Simulation summary

Calculations on TiRh4 (No. 87) with HSEsol yield a calculated band gap Eg of 0.00 eV.

With mBEEF, we obtain for ordered AgAlSeTe0.5S0.5 (No. 1) a calculated band gap Eg of 2.02 eV.

With evGW0@r2SCAN, we obtain for B3As2Sb (No. 119) (+2% equibiaxial strain in (001)) a calculated band gap Eg of 1.24 eV.

With GW (G0W0 from r2SCAN), we obtain for SrVNO2 (Ima2) a calculated band gap Eg of 3.07 eV.

Calculations on Ga2AlN3 (No. 119) with GW (G0W0 from r2SCAN) yield a calculated band gap Eg of 4.04 eV. When Ga2AlN3 (alloy, P63mc) is measured, the band gap is 4.09 eV (film, photoluminescence peak).

With HSE06 hybrid DFT, we obtain for AlNbO4 (No. 13) (+1% equibiaxial strain in (100)) a calculated band gap Eg of 4.67 eV.

Calculations on CsNaHgSe2 (No. 119) (fixed CsNaHgTe2 cell) with HSE06 hybrid DFT yield a calculated band gap Eg of 1.24 eV.

With HSE06+D3(BJ), we obtain for Sc3BiSe4Cl4 (No. 8) a calculated band gap Eg of 2.77 eV.

With GGA-PBEsol, we obtain for MgTiO3 (No. 161) (fixed MgSnO3 cell) a calculated band gap Eg of 3.38 eV. Experimentally, unstrained MgTiO3 (geikielite, R-3) has a band gap of 3.7 eV.

Calculations on LiHg2BSe4 (No. 82) (+1.5% equibiaxial strain in (001)) with PBE0 yield a calculated band gap Eg of 2.15 eV.

With DFT-LDA, we obtain for ordered Cd0.25Hg0.5Zn0.25Te (No. 38) a calculated band gap Eg of 0.00 eV.

With AM05, we obtain for Y2LiSi2 (No. 127) (fixed Y2IrSi2 cell) a calculated band gap Eg of 0.00 eV.

Calculations on Ta5Pt3 (No. 65) with BEEF-vdW yield a calculated band gap Eg of 0.00 eV.

With GGA-PBEsol, we obtain for B2AsP (P-4m2) (2 + 2 superlattice) a calculated band gap Eg of 0.80 eV.

With HSE06 hybrid DFT, we obtain for AgSc2AsSe2 (I-4m2) a calculated band gap Eg of 1.91 eV.

With HISS, we obtain for ScRhPt2 (No. 123) (uniaxially strained by +2% along [100], zero transverse strain) a calculated band gap Eg of 0.00 eV.

With HSE06 hybrid DFT, we obtain for Nb11Ni (No. 71) a calculated band gap Eg of 0.00 eV.

With r2SCAN meta-GGA, we obtain for LaPdP (No. 109) a calculated band gap Eg of 0.00 eV.

Calculations on AgCuHfSe3 (Cmcm) with optB88-vdW yield a calculated band gap Eg of 0.32 eV.

With HSE06 hybrid DFT, we obtain for ordered InTa0.5Nb0.5O4 (No. 3) (+0.75% equibiaxial strain in (010)) a calculated band gap Eg of 4.93 eV.

Calculations on NaAgYInI6 (No. 146) with r2SCAN meta-GGA yield a calculated band gap Eg of 2.67 eV.

Calculations on ordered Ba1.5Sr0.5ZnS3 (No. 8) with GGA-PBEsol yield a calculated band gap Eg of 1.97 eV.

Calculations on ordered Hg0.5Zn0.5S0.5Se0.5 (No. 160) (-0.5% equibiaxial strain in (0001)) with LDA+U yield a calculated band gap Eg of 0.00 eV.

Calculations on Sr2Ca4TeSe5 (No. 5) (+2.25% shear deformation between [100] and [010]) with evGW0@r2SCAN yield a calculated band gap Eg of 3.73 eV.

Calculations on BaSrAg2S2Se (No. 8) with DD-RSH-CAM+SOC yield a calculated band gap Eg of 2.32 eV.

Calculations on ordered Ga0.5Al0.5N (No. 122) (-2.25% equibiaxial strain in (001)) with HSE06 hybrid DFT yield a calculated band gap Eg of 4.43 eV.

With HSE06 hybrid DFT, we obtain for GeAs2 (Pa-3) (on the lattice of SiAs2) a calculated band gap Eg of 0.00 eV. In experiments on unstrained GeAs2 (Pbam), the band gap is 1.06 eV.

With DFT-LDA, we obtain for La2S2Se (No. 71) a calculated band gap Eg of 1.89 eV.

Calculations on ordered Cd0.25Hg0.25Zn0.5Te0.5Se0.5 (No. 8) with HSE06 hybrid DFT yield a calculated band gap Eg of 0.98 eV.

With M08-HX, we obtain for Rb2Li2TeSe (Imma) a calculated band gap Eg of 4.65 eV.

With HSE06 hybrid DFT, we obtain for ordered Al0.25Sc0.25In0.5N (No. 12) a calculated band gap Eg of 2.67 eV.

Calculations on V5In (Cmmm) (on the lattice of V5Al) with HSE06 hybrid DFT yield a calculated band gap Eg of 0.00 eV.